Computed values

Q: What does DFT-PBE give for BaPt2 (space group P6/mmm)?
A: The mean atomic volume is 26 Å³/atom.

Q: What does r²SCAN+U give for BiFe2F3 (space group No. 5)?
A: The largest atom-resolved magnetic moment is 3.33 μ_B, the magnetization is 0.00 T and the energy change from FM to the most stable non-FM ordering is -30 meV per magnetic atom.

Task: estimate the DFT-r2SCAN result for ordered Rb0.5K0.5NbO3 (space group No. 99).
Answer: calculated bandgap energy 2.0 eV

Task: estimate the r²SCANh result for NaLiO (space group P4/nmm).
Answer: calculated smallest direct band-gap energy E_g,dir 5.11 eV, D_calc 2.59 g/cc and formation energy ΔE_cp relative to the most competing phases 7 meV/atom

Q: What does DFT-PBE give for ordered Rb0.5Li0.5Cl (space group No. 63)?
A: The enthalpy of formation is -1.9 eV/atom.

Q: What does DFT-r2SCAN give for Ni3S2 (space group No. 230)?
A: The mean atomic volume is 13 Å³/atom.
Experiment gives Ni3S2 (R32) a volume of 13.50 Å³/atom (diffraction).

Task: estimate the an optimally tuned hybrid with spin-orbit coupling result for K2CuAuCl6 (space group No. 14).
Answer: calculated bandgap energy 1.6 eV

Task: estimate the r²SCAN+U result for CaCrF7 (space group No. 74) (remark: the magnetic order is undecided).
Answer: magnetic moment per atom 0.1 Bohr magnetons per atom

Task: estimate the DFT-HSE06 result for RbPbF3 (space group No. 14).
Answer: calculated bandgap energy 5.3 eV

Q: What does DFT-r2SCAN give for BaPdAs2 (space group No. 63)?
A: The D_calc is 6.92 g/cc, the formation energy ΔE_cp relative to the most competing phases is -23 meV/atom, the E_coh per atom is 3.89 eV/atom and the D(E_F) is 0.30 per eV per atom.

Q: What does r²SCAN+U give for Cs5Co2F12 (space group No. 65)?
A: The mean atomic volume is 20 Å³/atom.

Task: estimate the DFT-r2SCAN result for cubic perovskite NaNbO3.
Answer: D_calc 4.42 g/cc, formation energy ΔE_cp relative to the most competing phases 33 meV/atom and E_coh per atom 5.91 eV/atom
Experiment gives NaNbO3 (natroniobite) a density of 4.4 g/cm³ (natural mineral).